DFT results

According to GGA-PBEsol, NiSi2 (Fm-3m) has a lattice constant a of 5.389 Å, a density of 4.875 g/cm³, a mean distance to the nearest neighbour of 2.333 Å, a shortest distance from Ni to its first shell of neighbours of 2.333 Å and a longest distance from Ni to its first shell of neighbours of 2.333 Å. When NiSi2 (Fm-3m) is measured, a = 5.395 Å (fluorite) and the density is 4.83 g/cm³ (cubic, 298 K). According to r²SCAN, magnesite (MgCO3) (R-3c) (remark: doubtful: it includes the strain energy of another functional's geometry) has a formation energy of -2.25 eV/atom. Experiment gives MgCO3 (R-3c) a formation enthalpy of -261.7 kcal/mol, or -2.27 eV/atom (298 K). At the GGA-PBEsol level, MgGeN2 (R3m) (-2.4% (0001) biaxial strain) shows a strain normal to the (0001) plane of 0.953 %. At the r²SCAN level, Ti2HfCN2 (I4/mmm) shows a formation energy of -1.61 eV/atom. At the GGA-PBEsol level, AlBP2 (P-4m2) (at 10 GPa) shows a lattice constant a of 3.375 Å, a lattice constant c of 5.127 Å, a density of 2.836 g/cm³, a mean distance to the nearest neighbour of 2.058 Å, a shortest distance from B to its first shell of neighbours of 1.988 Å and a longest distance from B to its first shell of neighbours of 1.988 Å. At the GGA-PBE level, hexagonal close-packed Os shows a volume of 14.3 Å³/atom. Experimentally, it has a volume of 13.98 Å³/atom (diffraction). According to LDA, L12 Pd3Sn (in the unit cell of Pd3Pb) has a shear modulus (Hill average) of 57.46 GPa, a Young's modulus (Hill average) of 153.1 GPa, an elastic constant C11 of 212.1 GPa, an elastic constant C12 of 121.6 GPa, an elastic constant C44 of 67.45 GPa and a Poisson's ratio (Hill average) of 0.332. At the PET-MAD-S 1.6 (machine-learned potential) level, Ca2SO (P4/mmm) (remark: doubtful: the cell and its end members may not have kept one structure) shows an energy of mixing from CaO and CaS in the Fm-3m structure of 288.3 meV/atom. According to LDA, rock-salt ZnO (Fm-3m) (at 12 GPa) has a mean electron effective mass of 0.23 m_e. When ZnO (phase not stated) at ambient pressure is measured, the electron mass is 0.24 m_e (single crystal, bare mass, above LO phonon frequency, Faraday effect). At the GGA-PBEsol level, zinc-blende AlP shows an elastic constant C44 of 59.79 GPa, a Poisson's ratio (Hill average) of 0.275, a Vickers hardness (empirical estimate) of 6.945 GPa, a longitudinal speed of sound in a polycrystal of 7.933 km/s, a transverse speed of sound in a polycrystal of 4.419 km/s and an elastic Debye temperature of 535.9 K. In experiments on it, the Knoop hardness is 500 kgf/mm² (zincblende) and the Debye temperature is 687 K (300 K). At the PET-MAD-S 1.6 (machine-learned potential) level, GaAl2InN4 (I-42m) shows a formation energy of -0.98 eV/atom. According to PET-MAD-S 1.6 (machine-learned potential), Mg3Sb2 (P-3m1) (at 4 GPa) has a volume of 24.2 Å³/atom. When Mg3Sb2 (P-3m1) at ambient pressure is measured, the volume is 26.18 Å³/atom (diffraction).